First-principles data

At the PET-OMat-S+D3(BJ) (machine-learned potential) level, kesterite copper zinc germanium selenide shows a C44 of 38.42 GPa.
At the vdW-DF-cx level, TaIr3 (space group Pm-3m) (on the lattice of FeIr3) shows a C44 of 374.0 GPa, a Poisson's ratio (Hill) of 0.262, a v_L (polycrystal) of 6.264 km s⁻¹, a polycrystalline transverse sound velocity of 3.560 km s⁻¹ and a Debye temperature from elastic constants of 494.0 K.
At the SevenNet-0 (machine-learned potential) level, B1 C1 Mo4 P2 (space group P-3m1, no. 164) shows a C44 of 85.06 GPa, a Poisson's ratio (Hill) of 0.399, a v_L (polycrystal) of 6.908 km s⁻¹, a polycrystalline transverse sound velocity of 2.829 km s⁻¹ and a Debye temperature from elastic constants of 406.9 K.
According to Stillinger-Weber (force field), Hg6SSe2Te3 (space group P3m1) has a C44 of 15.03 GPa, a Poisson's ratio (Hill) of 0.348, a v_L (polycrystal) of 2.927 km s⁻¹, a polycrystalline transverse sound velocity of 1.413 km s⁻¹ and a Debye temperature from elastic constants of 151.9 K.
At the PET-MAD-S 1.6 (machine-learned potential) level, Cd6 S4 Se1 Te1 (space group P3m1, no. 156) shows a C44 of 13.14 GPa, a Poisson's ratio (Hill) of 0.368, a v_L (polycrystal) of 3.803 km s⁻¹, a polycrystalline transverse sound velocity of 1.735 km s⁻¹ and a Debye temperature from elastic constants of 193.2 K.
At the MACE-MPA-0 (machine-learned potential) level, Ge2 Pd6 Si1 (space group P-6, no. 174) shows a C44 of 71.78 GPa, a Poisson's ratio (Hill) of 0.370, a v_L (polycrystal) of 4.539 km s⁻¹, a polycrystalline transverse sound velocity of 2.060 km s⁻¹ and a Debye temperature from elastic constants of 279.1 K.
At the PET-MAD-S 1.6 (machine-learned potential) level, GeTa2C2Sn (space group P3m1) shows a C44 of 45.37 GPa.
At the PET-OMat-S (machine-learned potential) level, Ge1 Ni3 Pd3 Si2 (space group P-6, no. 174) shows a C44 of 87.86 GPa.
According to Stillinger-Weber (force field), S4 Se3 Zn7 (space group R3m, no. 160) has a C44 of 26.72 GPa, a Poisson's ratio (Hill) of 0.339, a v_L (polycrystal) of 5.139 km s⁻¹, a polycrystalline transverse sound velocity of 2.538 km s⁻¹ and a Debye temperature from elastic constants of 307.1 K.
According to MACE-MPA-0 (machine-learned potential), HfSnS4 (space group I-4) has a C44 of 4.45 GPa, a Poisson's ratio (Hill) of 0.185, a v_L (polycrystal) of 1.823 km s⁻¹, a polycrystalline transverse sound velocity of 1.133 km s⁻¹ and a Debye temperature from elastic constants of 116.9 K.
At the SevenNet-0 (machine-learned potential) level, Cr1 N4 V2 W1 (space group P-3m1, no. 164) shows a C44 of 37.83 GPa, a Poisson's ratio (Hill) of 0.381, a v_L (polycrystal) of 6.509 km s⁻¹, a polycrystalline transverse sound velocity of 2.856 km s⁻¹ and a Debye temperature from elastic constants of 459.0 K.
According to MACE-MPA-0 (machine-learned potential), Al5 As3 Ga1 N3 (space group P3m1, no. 156) (on the lattice of GaAl5N3P3) has a C44 of 38.88 GPa, a Poisson's ratio (Hill) of 0.389, a v_L (polycrystal) of 6.580 km s⁻¹, a polycrystalline transverse sound velocity of 2.802 km s⁻¹ and a Debye temperature from elastic constants of 381.0 K.
At the PET-OMat-S (machine-learned potential) level, Cu2 Hf1 Mg1 O4 (space group P-6m2, no. 187) shows a C44 of 25.74 GPa.
According to GFN1-xTB (tight binding), ordered Si0.5Sn0.5 (space group P63mc, no. 186) has a C44 of 18.47 GPa, a Poisson's ratio (Hill) of 0.346, an estimated Vickers hardness (empirical correlation) of 3.302 GPa, a v_L (polycrystal) of 4.574 km s⁻¹, a polycrystalline transverse sound velocity of 2.221 km s⁻¹ and a Debye temperature from elastic constants of 246.2 K.
At the DFT-r2SCAN level, tungsten shows a C44 of 146.8 GPa, a Poisson's ratio (Hill) of 0.292, a v_L (polycrystal) of 5.292 km s⁻¹, a polycrystalline transverse sound velocity of 2.868 km s⁻¹ and a Debye temperature from elastic constants of 380.3 K. In experiments on W (Im-3m), the C44 is 151.4 GPa (cubic, single crystal, 293 K), the Poisson's ratio is 0.28 (wire), the longitudinal speed of sound is 5.41 km/s (bulk (plate) velocity, drawn), the transverse speed of sound is 2.9 km/s and the Debye temperature is 405 K (calorimetric, low-temperature limit).
At the DFT-PBE level, ordered In0.5Ga0.5Sb (space group P3m1, no. 156) (remark: doubtful) shows a C44 of 18.30 GPa, a Poisson's ratio (Hill) of 0.261, an estimated Vickers hardness (empirical correlation) of 3.387 GPa, a v_L (polycrystal) of 3.603 km s⁻¹, a polycrystalline transverse sound velocity of 2.049 km s⁻¹ and a Debye temperature from elastic constants of 210.8 K.
According to SevenNet-0 (machine-learned potential), Al1 Ga2 Lu1 O6 (space group R3, no. 146) has a C44 of 72.20 GPa, a Poisson's ratio (Hill) of 0.315, a v_L (polycrystal) of 6.384 km s⁻¹, a polycrystalline transverse sound velocity of 3.315 km s⁻¹ and a Debye temperature from elastic constants of 505.0 K.
According to PET-OMAD-S (machine-learned potential), C2 Mg1 Tl2 (space group P-3m1, no. 164) has a C44 of 12.22 GPa, a Poisson's ratio (Hill) of 0.375, a v_L (polycrystal) of 3.043 km s⁻¹, a polycrystalline transverse sound velocity of 1.360 km s⁻¹ and a Debye temperature from elastic constants of 179.3 K.
According to MACE-MPA-0+D3(BJ) (machine-learned potential), Al2 La1 O6 Sc1 (space group P-3m1, no. 164) has a C44 of 124.5 GPa, a Poisson's ratio (Hill) of 0.323, a v_L (polycrystal) of 7.170 km s⁻¹, a polycrystalline transverse sound velocity of 3.668 km s⁻¹ and a Debye temperature from elastic constants of 538.1 K.
At the DFT-PBE level, Mo (space group Im-3m) shows a C44 of 102.5 GPa, a Poisson's ratio (Hill) of 0.299, a v_L (polycrystal) of 6.424 km s⁻¹, a polycrystalline transverse sound velocity of 3.438 km s⁻¹ and a Debye temperature from elastic constants of 456.0 K. When it is measured, the C44 is 110 GPa (bcc, single crystal, 298 K), the Poisson's ratio is 0.3 (bcc, polycrystal, from sound speeds), the longitudinal speed of sound is 6286 m/s, the transverse speed of sound is 3.4 km/s (293 K) and the Debye temperature is 459 K.
According to PET-OMat-S (machine-learned potential), Cr2 Mn4 V1 W1 (space group R-3m, no. 166) has a C44 of 102.7 GPa, a Poisson's ratio (Hill) of 0.300, a v_L (polycrystal) of 6.041 km s⁻¹, a polycrystalline transverse sound velocity of 3.232 km s⁻¹ and a Debye temperature from elastic constants of 470.3 K.
According to MACE-MPA-0 (machine-learned potential), As1 Br1 Cr1 Li1 (space group P3m1, no. 156) has a C44 of 15.01 GPa, a Poisson's ratio (Hill) of 0.299, a v_L (polycrystal) of 3.864 km s⁻¹, a polycrystalline transverse sound velocity of 2.067 km s⁻¹ and a Debye temperature from elastic constants of 254.3 K.
According to DFT-r2SCAN, half-Heusler TaFeSb (space group F-43m, no. 216) has a C44 of 82.63 GPa, a Poisson's ratio (Hill) of 0.280, a v_L (polycrystal) of 5.283 km s⁻¹, a polycrystalline transverse sound velocity of 2.921 km s⁻¹ and a Debye temperature from elastic constants of 374.9 K.
At the SevenNet-l3i5 (machine-learned potential) level, hcp Pd (space group P63/mmc) shows a C44 of 39.32 GPa, a Poisson's ratio (Hill) of 0.364, a v_L (polycrystal) of 4.484 km s⁻¹, a polycrystalline transverse sound velocity of 2.076 km s⁻¹ and a Debye temperature from elastic constants of 279.2 K. In the lab, Pd (Fm-3m) shows a Poisson's ratio of 0.393 (polycrystal, 291 K, pure, cast) and a longitudinal speed of sound of 4.68 km/s (polycrystal). In the lab, Pd (fcc, Fm-3m) shows a transverse speed of sound of 1900 m/s, or 1.9 km/s and a Debye temperature of 275 K (calorimetric, approximate).